Calculated properties

1. (11-20) InAgNi surface (space group P3m1), 8.9 Å thick film: DFT (LDA) vacuum work function 4.59 eV
2. SrPtIn2 (space group Cmcm), (001) surface, 4.0 Å film: DFT-PBE E_surf 0.81 J/m²
3. BaZnOSe (space group Pm): DFT-r2SCAN mean atomic volume 22.6 Å^3/atom
4. LiMnNbO4 (space group P4322), F substituting for O (site 1 of 2), 1 in 16: PBE+U cell spin magnetic moment 19 Bohr magnetons, max. atomic spin moment m_s 4.630 Bohr magnetons
5. (1 0 0) PbSnSeTe surface (space group P4/nmm), 4.4 Å thick film: DFT-r2SCAN ⟨d_NN⟩ 2.894 Å, geometric slab thickness excluding atomic radii 2.269 Å, minimum distance between any two atoms 2.838 Å
6. LiCrRu2 (space group Fm-3m), (110) surface, 10.3 Å film: DFT-PBE (remark: doubtful) vacuum work function 3.83 eV
7. LuLaO3 (space group P3m1), substitutional Ca impurity at the Lu site, 1-in-6 replacement: DFT-PBE (remark: doubtful) cell spin magnetic moment 0.033 Bohr magnetons, max. atomic spin moment m_s 0.003 Bohr magnetons
8. Ag2Na3Cl5 (space group Immm), neutral Ag vacancy defect, supercell of 30 atoms: DFT-HSE06 (remark: doubtful) cell spin magnetic moment 1 Bohr magnetons
9. KCl: DFT-PBE mean atomic volume 32.5 Å^3/atom [experiment: volume = 30.94 Å³/atom (diffraction)]
10. Ga4B2P5Sb (space group P3m1), neutral P-on-B antisite (site 2 of 2), 36-atom cell, from the pure elements: DFT-PBE formation energy -0.11 eV
11. GaSc2N3 (space group P-1), substitutional Hf impurity at the Sc site (site 3 of 3), 1-in-8 replacement: DFT-PBE (remark: doubtful) substitutional energy 0.18 eV
12. InGaZnO4 (space group R3m), Al substituting for Ga, 1 in 4: DFT-HSE06 computed largest energy gap near the Fermi level 2.938 eV, computed gap between the highest occupied and lowest unoccupied levels 2.938 eV [experiment: undoped InGaZnO4 (R-3m): band gap = 3.5 eV (single crystal)]
13. Hg6SSe2Te3 (space group P3m1), neutral Hg vacancy defect (site 6 of 6), supercell of 36 atoms: DFT-r2SCAN computed gap between the highest occupied and lowest unoccupied levels 0.000 eV
14. ZrHfAl4C5 (space group R3m), neutral Al vacancy defect (site 4 of 4), 33-atom supercell, referenced to the pure elements: DFT-PBE formation energy 5.52 eV
15. WGeSi (space group Cm), Bi substituting for Ge (next to 1 Ge, 4 Si and 5 W), 16.7% Bi: DFT-PBE a-axis lattice constant 12.96 Å, b-axis length 3.323 Å, c lattice constant 8.241 Å, average of the 10 shortest interatomic distances from the doping site 2.829 Å, ΔV/V (per-atom volumes) 4.723 %
16. ordered Si0.5Ge2.5N4 (space group Cc), neutral Ge vacancy defect (site 3 of 5), 28-atom supercell, referenced to the pure elements: PBE+D2 (remark: doubtful: it includes the strain energy of another functional's geometry) formation energy 9.13 eV